Calculated properties

C11H14ClN3O2S [P-1] / HSE06 / calculated energy band gap: 4.32 eV
Sb₃NS₃ [P6₃/m] / HSE06 / calculated energy band gap: 1.27 eV
Au₃SiP₇ [P2₁/m] / r2SCAN / calculated energy band gap: 0.00 eV
PuNi3-type NdIr₃ / HSE06 (remark: 4f levels left out) / calculated energy band gap: 0.00 eV
Rb₂PdI₂Cl₂ [Pmm2] / HSE06 / calculated energy band gap: 1.96 eV
K2Pd(CO3)2 [C2/m] / r2SCAN / calculated energy band gap: 1.13 eV
Gd₃ZnAlS₇ [P6₃] / HSE06 / calculated energy band gap: 3.23 eV
betaII-Li₃VO₄ / HSE06 / calculated energy band gap: 5.74 eV; vs measured: optical gap = 3.87 eV (single crystal, UV-visible transmission edge)
Sr4P2Se [Fd-3m] / HSE06 / calculated energy band gap: 1.82 eV
C14H30N2O14 [P-1] / HSE06 / calculated energy band gap: 6.23 eV
Rb2Tc3Se6 [C2/c] / HSE06 / calculated energy band gap: 1.53 eV
Ca2ZnGa7 [P-4m2] / r2SCAN / calculated energy band gap: 0.00 eV
Tl₂PaZr₂Se₆ [C2/m] / HSE06 / calculated energy band gap: 0.00 eV
Y2Ag2GeSi [P-6m2] / HSE06 / calculated energy band gap: 0.00 eV
rhombohedral CeOF / HSE06 / calculated energy band gap: 3.41 eV
Tl₂SbBr₅ [C2] / HSE06 / calculated energy band gap: 2.00 eV
KAg₃VTe₄ [R3m] / r2SCAN+rVV10 / calculated energy band gap: 0.00 eV
AgCuS6 [C2/m] / HSE06 / calculated energy band gap: 0.00 eV
Hg₂TcF₅ [C2/m] / HSE06 / calculated energy band gap: 0.00 eV
RuZn₃ [I4/mmm] / r2SCAN / calculated energy band gap: 0.00 eV
Ba2Cu2P2Te2O13 [C2/c] / HSE06 / calculated energy band gap: 3.81 eV
Rb2MgNp2S6 [C2/m] / HSE06 / calculated energy band gap: 2.58 eV
Sr₃Ni₂PuO₉ [P3̄m1] / HSE06 / calculated energy band gap: 0.00 eV
K₂CoSnO₄ [I4̄] / HSE06 / calculated energy band gap: 2.44 eV
TaMoAu [P2₁/m] / r2SCAN / calculated energy band gap: 0.00 eV
Ni₂CoFe₃(PO₄)₆ [R3] / HSE06 / calculated energy band gap: 0.00 eV
Cu₂FeF₉ [P3̄m1] / HSE06 / calculated energy band gap: 3.08 eV
K₃Ag₂PdBr₉ [P3̄m1] / HSE06 / calculated energy band gap: 0.00 eV
InTiF₆ [P1̄] / HSE06 / calculated energy band gap: 3.07 eV
Rb2CaCdSb2 [Ibam] / HSE06 / calculated energy band gap: 1.73 eV
CsLiAc₂O₄ [Cmcm] / HSE06 / calculated energy band gap: 4.39 eV
CaBe2(PO4)2 [P21/c] / HSE06 / calculated energy band gap: 7.87 eV